Measurements on NaBr (Fm-3m) find an electron affinity of 0.4 eV (experimental parameter quoted from the review by Poole et al.). According to AM05, the (110) surface of rock-salt NaBr in Fm-3m (10.5 Å film) has an EA of 1.82 eV.
At the PBE+D3 level, Se1 Te1 in C2, No. 5 shows an average volume per atom of 29.6 Å³ per atom.
At the r2SCAN level, a (110)-oriented zinc-blende aluminum arsenide surface in F-43m, No. 216 (4.0 Å thin film) shows an average nearest-neighbor distance ⟨dNN⟩ of 2.385 Å, a film thickness t from the outermost nuclear positions of 2.429 Å and a shortest interatomic distance of 2.385 Å.
At the PBE+D3(BJ) level, a sheet of Pt1 Se4 Sn1 in C2/m, No. 12 (number of layers: 2) shows a cleavage energy of 0.43 J/m^2.
According to rev-vdW-DF2, a sheet of TiPtSe2Te2 in Cm (3 layers) (remark: doubtful) has a work function φ of 4.85 eV.
At the PBE+D3(BJ) level, a sheet of InGaSe2 in R3m (3 layers) (remark: doubtful) shows a VBM depth below vacuum of 5.13 eV.
According to HSEsol, a (010)-oriented Hf1 O4 V1 surface in Cmmm, No. 65 (9.9 Å thin film) has a magnetization M of 0.17 μB per atom.
In experiments on the (111) surface of Ag (Fm-3m), the work function is 4.6 eV (single crystal, (111) face, UPS secondary electron cutoff). At the PBE level, the (111) surface plane of Ag (silver) in Fm-3m, No. 225 (12.0 Å thin film) shows a work function φ of 4.49 eV.
According to PBE0@PBE, Ge3SiO8 in C2 has a calculated band gap of 6.27 eV.
At the HSE06@PBE level, a neutral O monovacancy (VO) (site 1 of 6) in Cd1 Mg3 O6 Zn2 in P1, No. 1 (24 atoms/cell) shows a calculated largest eigenvalue gap in the neighborhood of the Fermi level of 1.789 eV and a calculated energy separation between the highest filled and lowest empty states of 1.789 eV.
At the HSE06@PBE level, Ge2 Si1 in I-4m2, No. 119 shows a calculated largest eigenvalue gap in the neighborhood of the Fermi level of 1.014 eV and a calculated energy separation between the highest filled and lowest empty states of 1.014 eV.
At the r2SCAN level, HfZrO4 in Pban shows a length of lattice vector a of 5.069 Å, a b of 5.198 Å and a unit cell dimension c of 5.065 Å.